Simulation summary

crystal	symmetry	system	experiment	method	result
Pd5AlI2	-	freestanding sheet, +0.75% in-plane uniaxial strain perpendicular to the shortest lattice vector	-	MACE-MPA-0 (machine-learned potential)	lowest q = 0 optical phonon frequency ν_opt (minus sign if imaginary) 55.59 1/cm
ordered Mg0.75Zn0.25O	Pm-3m, No. 221	[111] axis strained uniaxially by -1.2%	-	PBEsol	lowest q = 0 optical phonon frequency ν_opt (minus sign if imaginary) 183.1 1/cm; one-third of the trace of the high-frequency dielectric tensor 3.700; zero-frequency electronic refractive index (directional average) 1.923; double refraction (n_e − n_o) -0.008
L12 MnPt3	Pm-3m	at 3 GPa	-	SevenNet-l3i5 (machine-learned potential)	lowest q = 0 optical phonon frequency ν_opt (minus sign if imaginary) 111.3 1/cm
8H-ZnS	P63mc	-3% biaxial strain in the (0001) plane	unstrained ZnS (phase not stated): electronic permittivity 5.13, refractive index 2.36 (Ag-activated scintillator); unstrained ZnS (wurtzite, P63mc): size of the birefringence 0.004 (single crystal, at 1400 nm)	PBEsol	lowest q = 0 optical phonon frequency ν_opt (minus sign if imaginary) 29.77 1/cm; one-third of the trace of the high-frequency dielectric tensor 6.085; zero-frequency electronic refractive index (directional average) 2.467; double refraction (n_e − n_o) 0.066
ordered Sn0.0625Ge0.0625Si0.875	P-42m, No. 111	-	-	GFN1-xTB (tight binding)	lowest q = 0 optical phonon frequency ν_opt (minus sign if imaginary) 68.38 1/cm
GaTe	-	freestanding sheet, both in-plane lattice constants changed by +3%	-	SevenNet-l3i5+D3(BJ) (machine-learned potential)	lowest q = 0 optical phonon frequency ν_opt (minus sign if imaginary) 31.73 1/cm
Pb3Si	R3m, No. 160	-	-	PET-MAD-S 1.6 (machine-learned potential)	lowest q = 0 optical phonon frequency ν_opt (minus sign if imaginary) 24.92 1/cm
Y2NiSi3	P-6m2, No. 187	-	-	PET-OMat-S (machine-learned potential)	lowest q = 0 optical phonon frequency ν_opt (minus sign if imaginary) 100.9 1/cm
MoCo	P4/mmm	-	-	LDA	lowest q = 0 optical phonon frequency ν_opt (minus sign if imaginary) 184.1 1/cm
ZnHgSTe	R3m, No. 160	-	-	Stillinger-Weber (force field)	lowest q = 0 optical phonon frequency ν_opt (minus sign if imaginary) 60.02 1/cm
ordered Ga0.5Al0.5N	P4/mmm, No. 123	-1.6% (001) biaxial strain	Ga0.5Al0.5N (alloy, P63mc): electronic permittivity 4.4 (film, in the basal plane, infrared ellipsometry)	PBEsol	lowest q = 0 optical phonon frequency ν_opt (minus sign if imaginary) 234.4 1/cm; one-third of the trace of the high-frequency dielectric tensor 6.365; zero-frequency electronic refractive index (directional average) 2.523; double refraction (n_e − n_o) 0.044
CdSO3	P2_1/m, No. 11	-	-	PBEsol	lowest q = 0 optical phonon frequency ν_opt (minus sign if imaginary) -80.91 1/cm